Simulation summary

Crystal & Symmetry & Case & Theory & Result & observed \\
\hline
cubic Ta$_7$Ni & Im$\bar{3}$m & +2.25% (110) biaxial strain & DFT-HSE06 & near-Fermi-level density of states (DOS, window half-width ≈ 0.2 eV) 0.856 states/eV per atom; elastic strain energy 9.761 meV per atom; ⟨σ$_∥$⟩ (tension positive) 3.890 GPa & - \\
cubic HfNi$_4$Cd & F$\bar{4}$3m & - & r2SCAN+rVV10 & near-Fermi-level density of states (DOS, window half-width ≈ 0.2 eV) 0.671 states/eV per atom & - \\
GdPdSn2 & P4/nmm & - & optPBE-vdW & near-Fermi-level density of states (DOS, window half-width ≈ 0.2 eV) 0.622 states/eV per atom; spin polarization around the Fermi energy -17.68 %; largest atomic spin magnetic moment 6.787 μ_B & - \\
orthorhombic TiNbGe$_2$Si$_2$ & F222 & - & DFT (LDA) & near-Fermi-level density of states (DOS, window half-width ≈ 0.2 eV) 0.276 states/eV per atom & - \\
orthorhombic ordered Hf$_{0.25}$Ti$_{0.75}$Si & Pmmm & - & SCAN & near-Fermi-level density of states (DOS, window half-width ≈ 0.2 eV) 0.517 states/eV per atom & - \\
Zr4PtCu & I422 & +1% biaxial strain in the (100) plane & DFT-PBEsol & near-Fermi-level density of states (DOS, window half-width ≈ 0.2 eV) 1.075 states/eV per atom; elastic strain energy 1.726 meV per atom; ⟨σ$_∥$⟩ (tension positive) 1.431 GPa & - \\
MgVIr4Ga2 & P4/mmm & - & r2SCAN+SOC & near-Fermi-level density of states (DOS, window half-width ≈ 0.2 eV) 0.434 states/eV per atom; largest atomic spin magnetic moment 1.076 μ_B; maximum absolute site-resolved orbital moment m$_{orb}$ 0.015 μ_B & - \\
monoclinic Mn$_4$CuAgGa$_2$ & Pm & in the unit cell of V$_4$CuAgGa$_2$ & DFT-HSE06 & near-Fermi-level density of states (DOS, window half-width ≈ 0.2 eV) 0.308 states/eV per atom; spin polarization around the Fermi energy -21.41 %; largest atomic spin magnetic moment 4.064 μ_B & - \\
TaSi2 & C2/m & -3% uniaxial strain along [001] & OFR2 & near-Fermi-level density of states (DOS, window half-width ≈ 0.2 eV) 0.557 states/eV per atom & - \\
hexagonal ZrCoGe & P6$_3$/mmc & - & DFT-r2SCAN & near-Fermi-level density of states (DOS, window half-width ≈ 0.2 eV) 0.806 states/eV per atom & - \\
tetragonal Ti$_2$WCr$_3$ & P4/mmm & - & BEEF-vdW & near-Fermi-level density of states (DOS, window half-width ≈ 0.2 eV) 1.167 states/eV per atom; spin polarization around the Fermi energy -29.85 %; largest atomic spin magnetic moment 1.419 μ_B & - \\
orthorhombic WMn$_2$B$_4$ & Immm & +1.5% (010) biaxial strain & DFT-PBEsol & near-Fermi-level density of states (DOS, window half-width ≈ 0.2 eV) 0.337 states/eV per atom; spin polarization around the Fermi energy -33.18 %; largest atomic spin magnetic moment 1.732 μ_B; elastic strain energy 7.128 meV per atom; ⟨σ$_∥$⟩ (tension positive) 9.154 GPa & - \\
Mo & Im-3m & +1.2% uniaxial strain along [001] & SG4 & near-Fermi-level density of states (DOS, window half-width ≈ 0.2 eV) 0.611 states/eV per atom; average Fermi velocity 7.962 10⁵ m/s; elastic strain energy 2.923 meV per atom; longitudinal stress in uniaxial tension (+) or compression (−) 5.035 GPa & - \\
MnCoZn2 & I4/mmm & at 6 GPa & DFT-HSE06 & near-Fermi-level density of states (DOS, window half-width ≈ 0.2 eV) 0.224 states/eV per atom; spin polarization around the Fermi energy 12.21 %; largest atomic spin magnetic moment 3.879 μ_B & - \\
cubic Pb$_2$FeWO$_6$ & Fm$\bar{3}$m & - & DFT-r2SCAN & near-Fermi-level density of states (DOS, window half-width ≈ 0.2 eV) 0.212 states/eV per atom; spin polarization around the Fermi energy -100 %; largest atomic spin magnetic moment 3.857 μ_B & - \\
tetragonal ordered Sr$_{2.5}$Ca$_{0.5}$Cd$_2$ & P4/mmm & ε$_{biax}$ = +2% in the (001) plane, all other strains zero & DFT-PBEsol & near-Fermi-level density of states (DOS, window half-width ≈ 0.2 eV) 0.833 states/eV per atom; elastic strain energy 4.340 meV per atom; ⟨σ$_∥$⟩ (tension positive) 1.088 GPa & - \\
hexagonal V$_2$AlN & P6$_3$/mmc & in the unit cell of Ti$_2$AlN & DFT-PBEsol & near-Fermi-level density of states (DOS, window half-width ≈ 0.2 eV) 0.817 states/eV per atom & - \\
orthorhombic Cr$_2$Ni$_2$AgAu$_3$ & Fmmm & in the unit cell of Cr$_2$Pd$_2$AgAu$_3$ & DFT (LDA) & near-Fermi-level density of states (DOS, window half-width ≈ 0.2 eV) 0.814 states/eV per atom; spin polarization around the Fermi energy 74.96 %; largest atomic spin magnetic moment 3.532 μ_B & - \\
rhombohedral BiNiO$_3$ (bismuth nickel oxide) & R3m & - & optB88-vdW & near-Fermi-level density of states (DOS, window half-width ≈ 0.2 eV) 0.394 states/eV per atom; spin polarization around the Fermi energy -19.66 %; largest atomic spin magnetic moment 0.214 μ_B & BiNiO3 (P-1): ordered moment 1.76 μB (for Ni, 5 K, neutron powder diffraction) \\
tetragonal YPd$_5$Al$_2$ & I4/mmm & - & DFT-r2SCAN & near-Fermi-level density of states (DOS, window half-width ≈ 0.2 eV) 0.261 states/eV per atom & - \\
tetragonal RuNiCuAl & P4mm & - & r2SCAN+rVV10 & near-Fermi-level density of states (DOS, window half-width ≈ 0.2 eV) 0.922 states/eV per atom; average Fermi velocity 3.079 10⁵ m/s & - \\
orthorhombic MnCo$_4$Al$_2$In & Pmmm & - & PBEsol+SOC & near-Fermi-level density of states (DOS, window half-width ≈ 0.2 eV) 0.594 states/eV per atom; largest atomic spin magnetic moment 2.928 μ_B; maximum absolute site-resolved orbital moment m$_{orb}$ 0.022 μ_B & - \\
rhombohedral In$_4$SeS$_2$ & R$\bar{3}$m & in the unit cell of Bi$_4$SeS$_2$ & mBEEF & near-Fermi-level density of states (DOS, window half-width ≈ 0.2 eV) 0.273 states/eV per atom & - \\
alpha-TiCu$_4$ & - & +1.5% (001) biaxial strain & DFT-PBEsol & near-Fermi-level density of states (DOS, window half-width ≈ 0.2 eV) 0.509 states/eV per atom; elastic strain energy 1.490 meV per atom; ⟨σ$_∥$⟩ (tension positive) 1.436 GPa & - \\